Calculated properties

r²SCAN predicts that the Ag-In compound AgIn2 (Fm-3m) has a bulk modulus of 55 GPa.

GGA-PBEsol predicts that the copper cadmium titanium sulfide Cu2CdTiS4 (I-42m) (-1% [100] uniaxial strain) has a strain energy Es of 0.217 meV/atom and a stress along the uniaxial loading direction (positive for tension) of -0.351 GPa.

HSE gives the zirconium vanadium carbide ZrVC2 (P63/mmc) (remark: doubtful: it includes the strain energy of another functional's geometry) an enthalpy of formation of -0.67 eV per atom.

r²SCAN gives the zinc mercury tungsten oxide Zn3HgW2O8 (P1) (+2.4% [001] uniaxial strain) a theoretical direct band gap of 1.662 eV.

GGA-PBEsol gives the potassium gallium telluride KGaTe2 (I4/mcm) an enthalpy of formation of -0.67 eV per atom.

AM05 predicts that the aluminum indium arsenide AlIn2As3 (P6322) has an atomic volume of 21.8 A^3/atom.

HSE gives TiZrSn2P2 (P4mm) a theoretical bandgap of 0.00 eV.

r²SCAN predicts that the Ti-Al compound Ti5Al2 (C2/m) (under 6 GPa pressure) has a minimum optical phonon frequency ω_min at the Γ point (imaginary modes negative) of 169.1 1/cm.

LDA gives InAl5As4P2 (P3m1) a me* of 0.38 m_0.

HSE gives the scandium cobalt aluminum germanide Sc3CoAl3Ge2 (P-62m) (+1.5% (10-10) biaxial strain, out-of-plane dimension fixed) an electronic density of states near the Fermi level (within about 0.2 eV) of 0.213 states/eV per atom, a strain energy Es of 6.264 meV/atom and a mean in-plane normal stress in the tension-positive convention of 3.834 GPa.

GGA-PBEsol predicts that LuCo2Ge2 (I4/mmm) (+1.5% uniaxial strain along [001]) (remark: without LO-TO splitting) has a top zone-centre optical mode of 319 1/cm.

vdW-DF-cx predicts that wolframite-type ScTaO4 (-1% [010] uniaxial strain) has a strain energy Es of 0.530 meV/atom and a stress along the uniaxial loading direction (positive for tension) of -1.497 GPa.

B3LYP predicts that CaH4Se2Br2 (C2/m) (remark: without LO-TO splitting) has a top zone-centre optical mode of 2399 1/cm.

CHGNet 0.3.0 (machine-learned potential) gives SiGe (P-3m1) an energy relative to zinc blende of 11.52 meV/atom.

SevenNet-l3i5 (machine-learned potential) gives MnP-type NiSi (Pnma) (+1% uniaxial strain along [100]) a strain energy Es of 0.317 meV/atom and a stress along the uniaxial loading direction (positive for tension) of 0.810 GPa.

As measured, ScVO4 (I41/amd) has a volume of 11.79 Å³/atom (296 K, diffraction). vdW-DF2 predicts that zircon-type ScVO4 has an atomic volume of 12.5 A^3/atom.

WC gives the Ti-Ga compound Ti3Ga (Pm-3m) an electronic density of states near the Fermi level (within about 0.2 eV) of 0.979 states/eV per atom.

BEEF-vdW gives Hf8Ga2SiGe (P422) an enthalpy of formation of -0.53 eV per atom.

r²SCAN predicts that the hafnium zirconium molybdenum nitride HfZrMoN2 (R3m) has an enthalpy of formation of -1.25 eV per atom.

MACE-MPA-0 (machine-learned potential) predicts that the yttrium palladium cadmium germanide YPdCdGe2 (I-4m2) has a shear modulus (VRH average) of 27.96 GPa, an isotropic Young's modulus in the Voigt–Reuss–Hill (VRH) scheme of 75.97 GPa, an elastic modulus C11 of 125.0 GPa, an elastic modulus C12 of 69.77 GPa, an elastic modulus C13 of 69.38 GPa and an elastic modulus C33 of 139.4 GPa.

mTASK gives the cesium thallium indium iodide CsTlIn2I4 (P2/m) (remark: doubtful) a me* of 0.42 m_0.

GGA-PBEsol gives the magnesium zinc oxide Mg5ZnO6 (P4/mmm) a minimum optical phonon frequency ω_min at the Γ point (imaginary modes negative) of 120.8 1/cm, an isotropic average of the lattice thermal conductivity tensor at 300 K of 20.45 W/(m·K), an in-plane (⊥ c) lattice thermal conductivity at 300 K of 23.77 W/(m·K), a κL,c(300 K) of 13.82 W/(m·K) and a Tr(κL)/3 at 300 K with zero isotopic mass variance of 21.46 W/(m·K).

HSE predicts that Ge4SnSe3Te2 (R3m) has a theoretical direct band gap of 0.858 eV.

HSE gives AlB3P2As2 (P3m1) ((0001) biaxial strain, ε = -1%) (remark: without LO-TO splitting) a top zone-centre optical mode of 767 1/cm.

SevenNet-0 (machine-learned potential) predicts that the Ti-Zn compound TiZn2 (P-62m) has a minimum optical phonon frequency ω_min at the Γ point (imaginary modes negative) of 52.25 1/cm.

MACE-MPA-0 (machine-learned potential) predicts that Ag2CuSiTe4 (I-42m) has an elastic modulus C44 of 16.47 GPa, a Poisson's ratio from the Hill-averaged bulk and shear moduli of 0.363, a polycrystalline longitudinal sound velocity of 3.149 km s⁻¹, a polycrystalline transverse sound velocity of 1.458 km s⁻¹ and a Debye temperature from elastic wave velocities of 157.7 K.

r²SCAN predicts that Pb6STe5 (P-3m1) (remark: doubtful) has a me* of 0.19 m_0.

LDA gives the Sc-Pt-In compound ScPt2In (Cmcm) an electronic density of states near the Fermi level (within about 0.2 eV) of 0.479 states/eV per atom.

PET-OMat-S (machine-learned potential) predicts that SiGeO4 (P2221) (superlattice with 2/2 periodicity) has an atomic volume of 15.9 A^3/atom.

GGA-PBEsol gives the Ru-Cu compound Ru2Cu (I4/mmm) an atomic volume of 12.9 A^3/atom.

MACE-MPA-0 (machine-learned potential) gives the Pd-Pt-Sn compound PdPt2Sn4 (Cm) an enthalpy of formation of -0.49 eV per atom.

SevenNet-l3i5 (machine-learned potential) gives ZnSiS3 (R-3) (remark: without LO-TO splitting) a top zone-centre optical mode of 458 1/cm.